Simulation summary

PET-OMAD-S (machine-learned potential) gives tetragonal GeP a volume of 17.5 Å³ per atom. Experimentally, GeP (C2/m) has a volume of 20.75 Å³/atom (90 K, diffraction).
PBEsol predicts that GaBNSb [P3m1, no. 156] has a resistivity at 300 K of 41.8 μΩ cm.
PBEsol on HSE06 bands with spin–orbit coupling predicts that ordered Sn0.25Si0.25Ge0.5 [P-4m2, no. 115] (at a pressure of 1 GPa) (remark: doubtful) has a hole mobility at 300 K (along c) of 2984 cm²/(V s).
rVV10 gives copper aluminum sulfide (CuAlS2) [Pm, no. 6] (at a pressure of 0.5 GPa) (remark: without LO-TO splitting) a top optical phonon of 406 cm⁻¹. When CuAlS2 (I-42d) at ambient pressure is measured, the highest zone-centre phonon is 446 cm⁻¹ (single crystal, 300 K, Raman scattering).
M06-HF predicts that Sr3SSe2 [P-3m1, no. 164] has a calculated band gap of 7.72 eV.
LDA predicts that TlAlPAs [P-4m2] has a lowest optical phonon at the zone centre (negative if imaginary) of 36.88 cm⁻¹.
PBEsol predicts that strontium lead telluride (Sr4PbTe5) [I4/m, no. 87] has a mean electron mass of 0.20 electron masses.
r²SCAN+D3(BJ) predicts that black P [Cmce, no. 64] (applied [100]–[001] shear of +3%) has a calculated band gap of 0.00 eV. In the lab, unstrained P (orthorhombic layered black phosphorus, Cmce) shows a band gap of 0.3 eV (electrical measurements).
optB88-vdW gives AlB2N3 [Cmc21, no. 36] a calculated smallest direct gap of 4.718 eV.
r2SCAN predicts that 3R-AgInO2 (remark: without LO-TO splitting) has a top optical phonon of 610 cm⁻¹. In the lab, it shows a highest zone-centre phonon of 614 cm⁻¹ (3-layer polytype, powder, Raman).
r²SCAN+D3(BJ) predicts that ordered Cs0.2Rb0.8F [C2/m, no. 12] has a mean electron mass of 0.46 electron masses.
TASK gives the Na-Rh compound Na2Rh [Fm-3m, no. 225] a net moment of 0.33 μB per atom.